Computed values

GGA-PBEsol gives monoclinic Ba2AgCu (P2_1/m, monoclinic) a bulk modulus B_0 of 22 GPa. MACE-MPA-0 (machine-learned potential) predicts that rhombohedral PtPd2Ni4 (R3m, rhombohedral) has a bulk modulus B_0 of 196 GPa. PET-OMat-S (machine-learned potential) gives monoclinic Ti2CoIn (C2/m, monoclinic) a bulk modulus B_0 of 99 GPa. MACE-MPA-0 (machine-learned potential) gives MnPdS2 (R-3m) a bulk modulus B_0 of 83 GPa. optB88-vdW predicts that cubic tantalum (Ta) (Im-3m, cubic) has a bulk modulus B_0 of 197 GPa. When it is measured, the bulk modulus is 196.3 GPa (bcc, polycrystal, 298 K). PET-MAD-S 1.6 (machine-learned potential) predicts that LiCuAlGaSe4 (I-4) has a bulk modulus B_0 of 52 GPa. PET-MAD-S 1.6 (machine-learned potential) predicts that rhombohedral Al3GaSbAs3 (R3m, rhombohedral) has a bulk modulus B_0 of 62 GPa. GGA-PBEsol predicts that orthorhombic iron antimonate (FeSbO4) (Cmmm, orthorhombic) (remark: doubtful: it relaxed to a cell whose proportions differ from the given one's by over 8%) has a bulk modulus B_0 of 177 GPa. GGA-PBEsol gives Ti5WMn4 (P4/mmm) a bulk modulus B_0 of 200 GPa. GGA-PBEsol gives monoclinic BaScTe3 (C2/m, monoclinic) a bulk modulus B_0 of 28 GPa. EAM (force field) gives CoPd7Pt (Imm2) a bulk modulus B_0 of 199 GPa. MACE-MPA-0 (machine-learned potential) gives Ca3Ga2Ge2 (Immm) a bulk modulus B_0 of 46 GPa. GGA-PBEsol gives orthorhombic Zr3SiC (Cmcm, orthorhombic) a bulk modulus B_0 of 159 GPa. GGA-PBEsol gives monoclinic BaZnSeS (P2/m, monoclinic) a bulk modulus B_0 of 28 GPa. GGA-PBEsol predicts that RbNa4I5 (C2/m) has a bulk modulus B_0 of 15 GPa. SevenNet-l3i5+D3(BJ) (machine-learned potential) predicts that monoclinic In2HfSiO7 (Cm, monoclinic) has a bulk modulus B_0 of 110 GPa. GGA-PBEsol predicts that triclinic InGa2As2Sb (P1, triclinic) (remark: doubtful: it relaxed to a cell whose proportions differ from the given one's by over 8%) has a bulk modulus B_0 of 57 GPa. r²SCAN predicts that tetragonal Ca5Bi2O2 (P4/mmm, tetragonal) has a bulk modulus B_0 of 55 GPa. GGA-PBEsol gives tetragonal VW7Mo4Pd4 (I4mm, tetragonal) a bulk modulus B_0 of 280 GPa. r²SCAN predicts that scheelite calcium tungstate has a bulk modulus B_0 of 85 GPa. When it is measured, the bulk modulus is 74 GPa (scheelite, powder, ADXRD in diamond-anvil cell). PET-OMAD-S+D3(BJ) (machine-learned potential) gives monoclinic In5Ga3TeSe7 (Pm, monoclinic) a bulk modulus B_0 of 35 GPa. GGA-PBEsol predicts that tetragonal IrCuO4 (I4_1md, tetragonal) has a bulk modulus B_0 of 212 GPa. PET-OMat-S (machine-learned potential) predicts that cubic MgPtIn (F-43m, cubic) has a bulk modulus B_0 of 81 GPa. HSE12 predicts that orthorhombic Mg5BeNiO8 (Immm, orthorhombic) has a bulk modulus B_0 of 165 GPa. EAM (force field) gives tetragonal Pt2NiAg (P4/mmm, tetragonal) a bulk modulus B_0 of 175 GPa. GGA-PBEsol gives ScTiTaO6 (P42nm) a bulk modulus B_0 of 216 GPa. GGA-PBEsol predicts that tetragonal CsKNa2Mg4Bi4 (I4mm, tetragonal) has a bulk modulus B_0 of 17 GPa. GGA-PBEsol gives monoclinic GaAlBAs3 (Cm, monoclinic) a bulk modulus B_0 of 86 GPa. GGA-PBEsol predicts that Cu2SiSSe2 (Cmc21) has a bulk modulus B_0 of 80 GPa. r²SCAN predicts that Ca3PCl3 (Pm-3m) has a bulk modulus B_0 of 44 GPa. MACE-MPA-0 (machine-learned potential) predicts that monoclinic Sc4CrCuC4 (Cm, monoclinic) has a bulk modulus B_0 of 120 GPa. LDA gives cubic SrCaPtAu (F-43m, cubic) a bulk modulus B_0 of 73 GPa.